First-principles data

[DFT (PBEsol)] U2Co3Si (P63/mmc), Ni substituting for Co, 16.7% Ni: lattice constant a = 5.017 Å, lattice constant c = 7.453 Å, mean distance from the doped site to its 12 nearest neighbours = 2.661 Å, change in volume per atom = 0.539 %
[r2SCAN meta-GGA] LuCuAs2 (P4/nmm, #129): lattice constant a = 3.830 Å, lattice constant c = 9.748 Å, density = 9.019 g/cm³, mean distance to the nearest neighbour = 2.644 Å, shortest distance between two atoms = 2.492 Å
[HSE06 hybrid DFT] Al6AsSb5 (C2): lattice constant a = 13.61 Å, lattice constant b = 6.081 Å, lattice constant c = 8.616 Å, density = 4.152 g/cm³, mean distance to the nearest neighbour = 2.589 Å, β of the conventional cell = 108.4 °
[r2SCAN meta-GGA] Pd5Au6 (C2/m, #12), Cd_Pd (next to 6 Au and 6 Pd), 1 in 15: lattice constant a = 8.129 Å, lattice constant b = 10.64 Å, lattice constant c = 4.719 Å, mean distance from the doped site to its 12 nearest neighbours = 2.843 Å, change in volume per atom = 0.751 %
[r2SCAN meta-GGA] K2Cu3Ge5O14 (P-1, #2), In_Ge (site 3 of 3), 1 in 5: lattice constant a = 6.237 Å, lattice constant b = 7.277 Å, lattice constant c = 7.915 Å, mean distance from the doped site to its 4 nearest neighbours = 2.027 Å, change in volume per atom = 2.193 %
[r2SCAN meta-GGA] Pd2B (Pnnm, #58): lattice constant a = 4.714 Å, lattice constant b = 5.143 Å, lattice constant c = 3.152 Å, density = 9.719 g/cm³, mean distance to the nearest neighbour = 2.112 Å, mean distance from Pd to its 3 nearest neighbours = 2.121 Å; vs measured: a = 4.692, b = 5.127, c = 3.11 Å (diffraction, on the paper's own axes), density = 9.93 g/cm³ (anti-CaCl2 type, calculated from lattice constants, X-ray)
[DFT (PBEsol)] SnGe2SeTe2 (Cm, #8): lattice constant a = 18.28 Å, lattice constant b = 4.169 Å, lattice constant c = 4.231 Å, density = 6.306 g/cm³, mean distance to the nearest neighbour = 2.795 Å, β of the conventional cell = 102.3 °
[DFT (PBEsol)] VCu2, slab model of the (101) surface, about 10 Å thick ({331} on the underlying cubic axes): lattice constant a = 2.504 Å, lattice constant b = 11.60 Å, mean distance to the nearest neighbour = 2.447 Å, height between the outermost atoms = 8.830 Å